ScIn2S4 (space group Imma, no. 74) / r2SCAN meta-GGA / cell volume per atom: 23.4 A^3/atom
thallium lead iodide (space group Cmcm, no. 63), +3.6% (001) biaxial strain / LAK / conduction-band effective mass: 0.43 m0
CeZnCd (space group P-62m, no. 189) / HSE12s / calculated E_g: 0.00 eV
Lu2ScAlO6 (space group C2/m, no. 12), +3% uniaxial deformation along [010] / r²SCAN+D3(BJ)-ATM / conduction-band effective mass: 0.64 m0
MgYNO (space group Pca2_1, no. 29) / r2SCAN meta-GGA (remark: doubtful) / conduction-band effective mass: 0.31 m0
In2GaAl2BAs6 (space group P1, no. 1), Cm configuration, 50% heteroatomic pairs / r2SCAN meta-GGA / cell volume per atom: 22.8 A^3/atom
RbYSe2 (space group R-3m, no. 166) / DFT (PBEsol) / cell volume per atom: 29.6 A^3/atom
LuFeNSe (space group P4/mmm, no. 123) / rSCAN (remark: not the ground state) / net magnetization: 0.91 μ_B/atom
Ni2AuZn (space group I4/mmm, no. 139), -2.25% biaxial strain parallel to (001), zero out-of-plane strain / r2SCAN meta-GGA (remark: doubtful: the average over energy may be far from the value at the Fermi level itself, and can even change the other way) / DOS near E_F (about ±0.2 eV): 0.792 states/eV per atom
ZnPb4S3Se2 (space group I4/mmm) / HISS+SOC / calculated min. direct gap: 1.265 eV
VSnSe3Te (space group Pm) / rev-vdW-DF2 / calculated E_g: 0.00 eV
CaCo2Ga2 (space group I4/mmm, no. 139) / DFT (PBEsol) / DOS near E_F (about ±0.2 eV): 0.511 states/eV per atom / modulus of rigidity (Hill average): 36.99 GPa / isotropic Young's modulus in the Voigt–Reuss–Hill (VRH) scheme: 97.86 GPa / second-order elastic constant C11: 141.8 GPa / second-order elastic constant C12: 55.04 GPa / second-order elastic constant C13: 76.97 GPa
Ca3Mg2Cu2P4 (space group P-3m1, no. 164) / EV93 / harmonic average of the effective mass of holes over crystal directions: 0.231 m0 / median energy of optical transitions: 3.724 eV
PbTiAs2O8 (space group P-3) / MACE-MPA-0 (machine-learned potential) / compression modulus: 44 GPa
cubic perovskite lanthanum titanium trioxide / WC / DOS near E_F (about ±0.2 eV): 0.389 states/eV per atom
Mg8Cu5AuGe2 (space group C2/m, no. 12), 8 GPa / HSE06 hybrid DFT / calculated E_g: 0.00 eV
La4SbS7 (space group P-4m2, no. 115) / SevenNet-0 (machine-learned potential) / formation enthalpy: -1.72 eV per atom
GdMnSi (space group P4/nmm, no. 129), +0.5% (100) biaxial strain / DFT (PBEsol) / DOS near E_F (about ±0.2 eV): 0.653 states/eV per atom / degree of spin polarisation around E_F: -2.19 % / largest local spin magnetic moment μ_spin: 6.907 μB / energy difference ΔE with respect to the unstrained lattice: 0.264 meV/atom / average in-plane stress (tensile positive): 0.591 GPa
TaW3S7Te (space group P3m1, no. 156) / HSE06+D3(BJ) (remark: doubtful: it includes the strain energy of another functional's geometry) / formation enthalpy: -0.90 eV per atom
Cs2TlCl5 (space group I4mm), -1.5% uniaxial strain along [110] / r2SCAN meta-GGA / conduction-band effective mass: 0.68 m0
cubic Laves phase CaPd2 / r2SCAN meta-GGA / lowest optical-branch frequency at the BZ center (negative for an imaginary mode): 66.33 cm^-1
Mn5Fe (space group Amm2, no. 38) / MEAM (force field) / compression modulus: 141 GPa
Ni3InSnS2 (space group R-3m, no. 166), -1.5% (0001) biaxial strain / PBEsol+DMFT / max. long-lived d moment (PM state): 0.056 μB / maximum equal-time d-shell moment: 0.981 μB / ratio of the quasiparticle effective mass to the band mass: 1.206
B19 VPt (space group Pmma), +1.2% uniaxial strain along [100] / TM (remark: doubtful: the average over energy may be far from the value at the Fermi level itself, and can even change the other way) / DOS near E_F (about ±0.2 eV): 1.005 states/eV per atom
TiGe3S4Se4 (space group P3m1), at 1 GPa / r²SCAN+D3(BJ) / lattice parameter along the a axis: 3.488 angstrom / length of lattice vector c: 23.33 angstrom / crystal density: 4.797 g/cm^3 / nearest-neighbor distance averaged over all atoms: 2.474 angstrom / average of the 6 shortest interatomic distances from the Ge site: 2.488 angstrom
La4SnSbTe2 (space group P2/m) / r2SCAN meta-GGA / cell volume per atom: 35.2 A^3/atom
Li6Cu2In (space group Immm, no. 71) / SOGGA11 / cell volume per atom: 14.6 A^3/atom
C10H10Br2N2 (space group P-1), at 2 GPa / HISS / calculated min. direct gap: 2.339 eV
ZrGe2SSe5 (space group Cm) / r²SCAN+rVV10 / calculated min. direct gap: 0.564 eV
TlCrF6 (space group R-3, no. 148), +0.75% (0001) biaxial strain / DFT (PBEsol) / cell volume per atom: 13.5 A^3/atom
neptunium (space group P4/nmm, no. 129), +3% (001) biaxial strain / CHGNet 0.3.0 (machine-learned potential) (remark: doubtful: it relaxed to a cell whose proportions differ from the given one's by over 8%) / cell volume per atom: 18.6 A^3/atom [measured: unstrained Np (Pnma): volume = 19.22 Å³/atom (diffraction)]
MgZrPt4Ga2 (space group Amm2, no. 38) / MACE-MPA-0 (machine-learned potential) (remark: without LO-TO splitting) / highest optical phonon frequency at Γ: 244 cm^-1